- hcp Au: DFT (r2SCAN) lowest q = 0 optical phonon frequency ν_opt (minus sign if imaginary) 34.26 cm^-1
- Y2GeSiO7 in Cm, +1.5% uniaxial strain along [001]: DFT (PBE) (remark: doubtful) hole effective mass mh* harmonically averaged over directions 3.734 m0
- ordered Hf0.5Zr0.5O2 in Pc: DFT-LDA (remark: doubtful) hole effective mass mh* harmonically averaged over directions 2.774 m0
- Y2NiSiO6 in P4/mmm: LAK DOS near EF (about ±0.2 eV) 0.059 states/eV per atom, spin polarisation of the electronic states near the Fermi level 11.35 %, highest spin moment of any atom 1.675 μB
- HgS in P6_3mc: DFT (PBEsol) V/N 25.5 Å3/atom; vs measured: HgS (F-43m): volume = 25.05 Å³/atom (diffraction)
- Li3SbNi2O6 in C2/c, +0.75% equibiaxial strain in (100): DFT (PBE) lattice parameter a 9.938 angstrom, cell parameter along the b axis 9.147 angstrom, cell length c 5.303 angstrom, mass per unit volume 4.943 g/cm3, mean distance to the closest neighbouring atom 2.013 angstrom, d_min(Li–first shell) 1.989 angstrom
- rutile GeO2: DFT (PBE) computed Eg 1.20 eV; vs measured: band gap = 4.68 eV (rutile, 10 K, optical absorption)
- TaTiC in P3m1: PET-OMat-S (machine-learned potential) polycrystalline shear modulus in the Voigt-Reuss-Hill approximation 83.44 GPa, Hill-averaged Young's modulus 217.4 GPa, single-crystal elastic constant C11 375.2 GPa, single-crystal elastic constant C12 91.96 GPa, single-crystal elastic constant C13 89.37 GPa, single-crystal elastic constant C33 363.8 GPa
- TlSbPF in R3m, -1.5% uniaxial deformation along [1-100]: DFT-LDA (remark: doubtful: it relaxed to a cell whose proportions differ from the given one's by over 8%) energy relative to the unstrained structure 0.595 meV atom⁻¹, tension-positive uniaxial stress -0.583 GPa
- ZrMoN2 in P-3m1: DFT (r2SCAN) DOS near EF (about ±0.2 eV) 0.275 states/eV per atom, mean magnitude of the group velocity on the Fermi surface 3.844 10⁵ m/s
- LaRuSi3 in I4mm: DFT (PBE) DOS near EF (about ±0.2 eV) 0.381 states/eV per atom, intraband plasma frequency ωp (isotropic average) 4.121 eV, bare in-plane plasma frequency ωp,ab 3.716 eV, ωp ∥ c 4.830 eV, orientation-averaged ρλ product 17.00 10⁻¹⁶ Ω m², ρλ perpendicular to the c-axis 20.78 10⁻¹⁶ Ω m²
- Ta2GeC in Immm: PET-OMAD-S (machine-learned potential) B0 178 GPa
- monoclinic AlNbO4 in C2/m, at the lattice parameters of GaNbO4: HSE06@PBE computed minimum vertical band gap 5.752 eV
- rock-salt ZrAs: DFT (PBEsol) DOS near EF (about ±0.2 eV) 0.491 states/eV per atom, mean magnitude of the group velocity on the Fermi surface 7.413 10⁵ m/s, structural energy difference relative to the P63/mmc form 68.74 meV atom⁻¹
- RbNa2Ni2F7 in I4/mmm: PBE+U V/N 13.7 Å3/atom
- ordered Cd0.5Hg0.5S0.25Se0.25Te0.5 in Pmm2: SCAN (remark: doubtful: it includes the strain energy of another functional's geometry) formation enthalpy -0.38 eV per atom